Formula  Symmetry  Case  Functional  Remark  Result  experiment
Zr2N2Te  Immm  +2% biaxial strain in the (001) plane  HSE06  -  calculated minimum direct band gap 1.226 eV; median energy of optical excitations 5.175 eV; E(ε) − E(0) 11.95 meV atom⁻¹; mean in-plane stress σ_∥ (positive = tensile) 4.973 GPa  -
indium disilicate (In2Si2O7)  C2/m  -0.8% uniaxial strain along [001]  LAK  -  calculated minimum direct band gap 3.812 eV  -
ordered Mg0.6Hg0.4Te  I-4m2  -  r²SCAN  -  calculated minimum direct band gap 1.041 eV  -
PbSnS2  Amm2  -  evGW@r2SCAN  doubtful: the k-points may have missed a band edge, or a crossing of bands  calculated minimum direct band gap 1.653 eV  -
ordered Sn0.5Ge0.5S0.5Se0.5  Pm  +2.25% shear strain between [100] and [001]  evGW@r2SCAN  -  calculated minimum direct band gap 1.045 eV  -
1T-HfSe2  P-3m1  -  B1WC  -  calculated minimum direct band gap 2.292 eV  smallest direct gap 2.02 eV (1T, reflectivity)
Sr2B2SiO7  P-421m  -  HSE06  -  calculated minimum direct band gap 7.095 eV  -
tetrachlorosilane (SiCl4)  I-43m  -  HSE06+D3  -  calculated minimum direct band gap 7.676 eV; harmonic average of the effective mass of holes over crystal directions 2.730 mₑ  -
C3H3BrO2  Cmc21  at 3 GPa  DD-r2SCANH  -  calculated minimum direct band gap 5.313 eV; median energy of optical excitations 11.91 eV  -
Ba2BiTaO6 (barium bismuth tantalum oxide)  C2/m  -  HSE06  -  calculated minimum direct band gap 3.523 eV  Ba2BiTaO6 (R-3): band gap 3.2 eV (film, 40 nm, optical absorption)
fluorite calcium fluoride  -  -3% biaxial strain in the (110) plane  HSE03  -  calculated minimum direct band gap 9.415 eV; harmonic average of the effective mass of holes over crystal directions 1.840 mₑ  unstrained CaF2 (Fm-3m): smallest direct gap 12.1 eV (far-UV reflectance)
Mg2PbSnS4 (magnesium lead tin sulfide)  P2/m  -  HSE06  -  calculated minimum direct band gap 1.525 eV  -